formula  symmetry  system  measured  functional  remark  result
2H-carborundum  -  copper interstitial  -  the study of a defect (r2SCAN, against HSE06's band edges, with one trapped carrier's self-interaction removed)  -  formation energy of the defect with the Fermi level at mid-gap, under growth conditions that favour it 5.22 eV; formation energy of interstitial Cu at mid-gap, referenced to elemental Cu 5.22 eV
PbIn15O24  P1  -  -  HSE06  -  heat of formation -1.6 eV atom⁻¹
hexagonal Ba2Ir3Ge3  No. 193  -  -  r2SCAN+rVV10  -  net spin moment 0.0 μ_B/atom
monoclinic SnMoO4F2  No. 11  -  -  r2SCAN+rVV10  -  V/N 12 Å3/atom
orthorhombic Rb2Co3Ga13  No. 38  -  -  r2SCAN+rVV10  -  net spin moment 0.0 μ_B/atom
orthorhombic Co2Ni2N  No. 51  -  -  r2SCAN  the magnetic order is undecided  net spin moment 0.0 μ_B/atom
rhombohedral InGaSeS  No. 160  -  -  r2SCAN+rVV10  -  net spin moment 0.0 μ_B/atom
In(SeO4)(OH)  P21/c  -  -  HSE06+D3  -  computed energy band gap 4.6 eV
orthorhombic Pt2Sc2O7  No. 74  -  -  r2SCAN  -  heat of formation -2.1 eV atom⁻¹
tetragonal CaBe2N2  No. 140  -  -  r2SCAN  -  V/N 11 Å3/atom
orthorhombic ZrGaAl  No. 65  -  -  r2SCAN  -  computed energy band gap 0.0 eV
Ta4ReN3  P-6m2  (20-21) surface  -  r2SCAN  -  surface energy σ 2.7 J m-2
rhombohedral Fe3Co2  No. 166  -  -  r2SCAN  -  V/N 11 Å3/atom
MnAl30SiO48  P1  -  -  r2SCAN  the magnetic order is undecided  net spin moment 0.1 μ_B/atom
orthorhombic CaTi2Ta4N10  No. 38  helium interstitial  -  r2SCAN  in a cell of 34 atoms  He binding energy (one added atom) -0.48 eV; relaxation volume of one He interstitial 1.0 Å³
LiLa3SiS7  P63  (10-10) surface, against: water  -  band alignment in G0W0 (on r2SCAN's bands)  about 1.1 eV more on a face of like energy  G₀W₀ band-edge margin for HER at pH 7 0.54 eV
triclinic MoSi7Se8S7Cl  No. 1  -  -  r2SCAN+rVV10  -  V/N 25 Å3/atom
orthorhombic zinc silicon diarsenide  No. 33  -  ZnSiAs2 (I-42d): band gap 1.75 eV  HSE06  -  computed energy band gap 1.7 eV
W8Sb16O47Se  P1  -  -  r2SCANh  -  mass density 6.71 g cm⁻³
rhombohedral W3TeSe5  No. 160  -  -  r2SCAN+rVV10  -  net spin moment 0.0 μ_B/atom
MgAl6SiP8  Pm  -  -  r2SCAN for the defects, against the other code's G0W0 band edges  -  p-type Fermi-level pinning energy relative to the G₀W₀ valence band maximum 1.53 eV; n-type pinning energy below the G0W0 conduction band minimum 0.61 eV
trigonal GaTaW8Se3S15  No. 164  -  -  r2SCAN, for its lowest face  -  E_surf 0.03 J m-2; surface ionization energy 5.40 eV
monoclinic SrNiSi2O6  No. 15  -  -  r2SCAN+U  -  heat of formation -2.9 eV atom⁻¹
trigonal YThBe2Si2  No. 164  -  -  r2SCAN  -  bulk modulus K 106 GPa
CuMg6Ni11O18  P1  -  -  r2SCAN+U  -  shear modulus G 111 GPa; elastic modulus (E) 281 GPa
monoclinic NaYAgScO4  No. 11  helium interstitial  -  r2SCAN  -  He binding energy (one added atom) -0.88 eV; relaxation volume of one He interstitial 3.0 Å³
monoclinic yttrium oxysulphate  No. 15  -  -  HSE06  -  computed energy band gap 7.0 eV
BeAlVO4  P4122  -  -  r2SCAN  -  heat of formation -2.9 eV atom⁻¹
Li5CoN3  C2/m  -  -  r2SCAN  -  V/N 9 Å3/atom
orthorhombic perovskite strontium tin oxide  No. 62  -  volume 13.13 Å³/atom (diffraction)  r2SCAN+rVV10  -  V/N 13 Å3/atom
orthorhombic Mg23ZnSb4As4N8  No. 38  -  -  derived from a search for surface states (r2SCAN)  may differ on a face or cut of like energy  surface band gap as a percentage of the bulk gap at the semi-local level 100 %
trigonal Mn2C  No. 162  -  -  r2SCAN  -  shear modulus G 65 GPa; elastic modulus (E) 172 GPa